Calculated properties

| Formula | Symmetry | System | Functional | Remark | Result | measured |
|---|---|---|---|---|---|---|
| CoAgCuPd | P3m1 | +0.8% biaxial strain in the (0001) plane | PBEsol | - | N(E) within ~0.4 eV of EF 0.819 states/eV per atom; degree of spin polarisation around EF -58.66 %; maximum site-projected spin moment 1.811 Bohr magnetons; energy relative to the unstrained structure 1.178 meV atom⁻¹; average of the two in-plane principal stresses (tension taken as positive) 1.635 GPa | - |
| HfMoS4 | P-6m2 | on the lattice of WMoS4 | PBE+D3(BJ) | doubtful | N(E) within ~0.2 eV of EF 0.150 states/eV per atom | - |
| Ba3ZnP2S | P4/mmm | - | PBE | - | a 4.664 Å; lattice parameter c 10.93 Å; theoretical density 3.991 g/cm³; mean nearest-neighbour (NN) spacing 2.749 Å; d_min(Ba–first shell) 3.112 Å; maximum first-shell Ba–neighbour separation r_max 3.301 Å | - |
| ordered Ge0.5Sn2.5N4 | No. 216 | under uniaxial strain of +3% in the [001] direction | HSE06@PBE | - | calculated energy gap 1.2 eV | - |
| RuMoNiSi6 | I4mm | at 4.5 GPa | PBEsol | - | volume per atom 14 A^3/atom | - |
| ordered Ti0.5Zr0.5O2 | No. 166 | at a pressure of 10 GPa | PBEsol | - | volume per atom 10 A^3/atom | - |
| rock-salt InAs | No. 225 | - | PBE+D3(BJ) | - | volume per atom 23 A^3/atom | InAs (F-43m): volume = 27.79 Å³/atom (diffraction) |
| SnSi6C7 | No. 160 | - | PET-MAD-S 1.6+D3(BJ) (machine-learned potential) | - | volume per atom 11 A^3/atom | - |
| SnCdO2 | No. 99 | keeping the ZnSnO2 lattice | PBE+D3(BJ) | - | calculated Eg (direct) 0.994 eV | - |
| GaNaTe2 | No. 140 | - | PBEsol | - | E_f -0.6 eV atom⁻¹ | - |
| ordered HgS0.5Se0.5 | No. 115 | keeping the Cd2SSe lattice | PBEsol | - | G_Hill 11.83 GPa; modulus of elasticity (Hill average) 33.43 GPa; single-crystal elastic constant C11 87.91 GPa; single-crystal elastic constant C12 44.33 GPa; single-crystal elastic constant C13 59.04 GPa; single-crystal elastic constant C33 73.02 GPa | - |
| ZrO2 | P42/nmc | +3% uniaxial strain along [110], other dimensions held | rigid-ion Morse (force field) | doubtful | energy relative to the unstrained structure 19.73 meV atom⁻¹; longitudinal stress in uniaxial tension (+) or compression (−) 18.70 GPa | - |
| NiAl2 | P-3m1 | +1.5% biaxial strain in the (0001) plane | AM05 | - | N(E) within ~0.2 eV of EF 0.430 states/eV per atom | - |
| ordered Ga1.5Al0.5O3 | No. 146 | - | PBE0@PBE | - | calculated energy gap 5.4 eV | Ga1.5Al0.5O3 (alloy, monoclinic beta, C2/m): band gap = 5.15 eV (film, XPS energy loss onset) |
| SnCs2Br6 | No. 225 | keeping the Cs2SnI6 lattice | LDA | - | calculated energy gap 1.3 eV | - |
| Te2SO9 | No. 65 | - | PBE | - | a 7.138 Å; cell length b 12.04 Å; lattice parameter c 3.801 Å; theoretical density 4.385 g/cm³; mean nearest-neighbour (NN) spacing 1.801 Å; d_min(Te–first shell) 1.900 Å | - |
| NiCo11Mo2Ta2 | No. 38 | -1.5% equibiaxial strain in (001) | PBEsol | doubtful | energy relative to the unstrained structure 8.664 meV atom⁻¹ | - |
| TaSbBr | No. 156 | - | r2SCAN | - | mean magnitude of the group velocity on the Fermi surface 5.332 10⁵ m/s | - |
| Al5Cu2Ni3 | No. 123 | - | PBE | - | volume per atom 13 A^3/atom | - |
| ferroelectric NbLiO3 | - | - | PBEsol | - | theoretical density 4.673 g/cm³; mean nearest-neighbour (NN) spacing 1.917 Å; a 5.133 Å; lattice parameter c 13.81 Å; closest interatomic contact involving niobium 1.884 Å | density = 4.7 g/cm³ (single crystal, Li-deficient), a = 5.153, c = 13.871 Å (rhombohedral ferroelectric, hexagonal setting, powder X-ray diffraction) |
| MoTaHfC3 | No. 15 | - | vdW-DF-cx | - | N(E) within ~0.4 eV of EF 0.389 states/eV per atom; E − E(Imm2 ordering) 0.733 meV atom⁻¹ | - |
| Ga2Ca | No. 191 | P-3m1 starting geometry | LDA | - | volume per atom 20 A^3/atom | - |
| 3R-InCuO2 | - | +2.25% biaxial (11-20) strain at constant perpendicular cell length | PBE | - | energy relative to the unstrained structure 13.86 meV atom⁻¹; average of the two in-plane principal stresses (tension taken as positive) 6.399 GPa | - |
| AlCuAg | No. 156 | at a pressure of 3 GPa | r2SCAN | - | lowest optical-branch frequency at the BZ center (negative for an imaginary mode) 82.91 1/cm | - |
| RhMo2 | No. 225 | at a pressure of 3 GPa | PBEsol | - | N(E) within ~0.2 eV of EF 1.029 states/eV per atom; mean magnitude of the group velocity on the Fermi surface 3.988 10⁵ m/s | - |
| PbSn2SiO8 | No. 3 | - | r2SCAN | - | average of the 6 shortest interatomic distances from the Pb site 2.129 Å | - |
| Pt2Ni2GeSi3 | Pm | -0.8% biaxial strain in the (100) plane | PET-OMat-S (machine-learned potential) | - | energy relative to the unstrained structure 0.882 meV atom⁻¹; average of the two in-plane principal stresses (tension taken as positive) -1.289 GPa | - |
| Ga2Tl2S3Se | No. 6 | - | PET-MAD-S 1.6 (machine-learned potential) | - | G_Hill 18.93 GPa; modulus of elasticity (Hill average) 45.90 GPa; ν_VRH 0.213; longitudinal sound speed in the polycrystalline material 2.894 km/s; polycrystalline transverse sound velocity 1.748 km/s; ΘD (elastic) 198.8 K | - |
| ordered CdSe0.5Te0.5 | No. 46 | - | r2SCAN | - | E − E(R3m ordering) -2.343 meV atom⁻¹ | - |
| SnSi2O6 | No. 5 | at a pressure of 8 GPa | GLLB-SC | - | calculated Eg (direct) 6.128 eV | - |
| VMnCS | No. 156 | -1.2% equibiaxial strain in (0001) | PBEsol | - | N(E) within ~0.2 eV of EF 0.692 states/eV per atom; degree of spin polarisation around EF 17.23 %; maximum site-projected spin moment 1.919 Bohr magnetons; energy relative to the unstrained structure 3.908 meV atom⁻¹; average of the two in-plane principal stresses (tension taken as positive) -4.744 GPa | - |
| Pb2Ir2O5 | P4/mmm | - | LAK | doubtful: it includes the strain energy of another functional's geometry | E_f -0.8 eV atom⁻¹ | - |